chalcopyrite CdSiAs2 in I-42d, +1% biaxial strain in the (100) plane
functional: HISS
volume per atom: 23.8 A^3/atom

Ba<sub>2</sub>ZnWS<sub>6</sub> in Fm-3m, no. 225
functional: DFT (PBEsol)
volume per atom: 22.0 A^3/atom

ScAgF<sub>4</sub> in P4/mmm, no. 123
functional: rev-vdW-DF2
volume per atom: 12.9 A^3/atom

BaSrCd<sub>2</sub>Zn<sub>2</sub> in P-3m1, no. 164
functional: WC
volume per atom: 27.3 A^3/atom

Cd<sub>3</sub>Al<sub>2</sub>O<sub>6</sub> in I4/mmm, no. 139, P = 6 GPa
functional: HSE06 hybrid DFT
volume per atom: 10.9 A^3/atom

AuInPd in R-3m, no. 166
functional: MACE-MPA-0 (machine-learned potential)
volume per atom: 19.9 A^3/atom

BaZnAl<sub>3</sub> in I4mm, no. 107
functional: DFT-LDA
volume per atom: 21.4 A^3/atom

Cd<sub>4</sub>Hg<sub>2</sub>Se<sub>2</sub>TeS<sub>3</sub> in C2, no. 5, P = 2 GPa
functional: Stillinger-Weber (force field)
volume per atom: 26.4 A^3/atom

RbCsZn2P2 in P-3m1
functional: DFT (PBEsol)
volume per atom: 26.4 A^3/atom

La<sub>4</sub>SnGe<sub>3</sub> in Cm, no. 8
functional: PET-OMat-S (machine-learned potential)
volume per atom: 28.5 A^3/atom

Cs<sub>3</sub>Au<sub>2</sub>I in P4/mmm, no. 123
functional: vdW-DF3-opt1
volume per atom: 39.2 A^3/atom

magnesium metavanadate in C2/m, no. 12
functional: SevenNet-0 (machine-learned potential)
volume per atom: 14.0 A^3/atom
experiment: volume 11.28 Å³/atom (diffraction)